[r2SCAN+rVV10] BiGeTe3 in #148: computed least direct gap = 0.61 eV
[r²SCAN] Ba3AlSb3 in Cmce: computed least direct gap = 0.78 eV
[HSE06] Ho2MgTiO6 in #14 (remark: 4f levels left out): computed least direct gap = 5.23 eV, computed band gap with spin-orbit coupling = 5.05 eV
[HSE06] Zn2Si2AsP3 in #5: computed least direct gap = 1.91 eV, computed band gap with spin-orbit coupling = 1.90 eV, density = 3.74 g/cm³, energy above competing phases = 4 meV/atom
[HSE06] Cu2HgGeTe3S in #8: computed least direct gap = 0.49 eV
[HSE06] CaB2C6 in #42: computed least direct gap = 1.02 eV
[HSE06] HgSnS3 in Cc: computed least direct gap = 2.07 eV, computed band gap with spin-orbit coupling = 2.02 eV
[HSE06] TiSn2O4 in #135: computed least direct gap = 2.09 eV, computed band gap with spin-orbit coupling = 2.05 eV, density = 5.38 g/cm³, energy above competing phases = 34 meV/atom; vs observed: optical gap 1.5 eV (roughly, the onset of the photovoltage, at an unstated temperature, by surface photovoltage spectroscopy, on a powder)
[HSE06] Na3GdI6 in C2: computed least direct gap = 4.09 eV
[HSE06] MgZn3Se4 in I-42m: computed least direct gap = 2.62 eV, density = 4.65 g/cm³, energy above competing phases = 10 meV/atom
[HSE06] AgIn2AlSb2Te2 in P-4m2: computed least direct gap = 0.83 eV, computed band gap with spin-orbit coupling = 0.62 eV
[HSE06] MgAl2Se2S2 in #166: computed least direct gap = 3.24 eV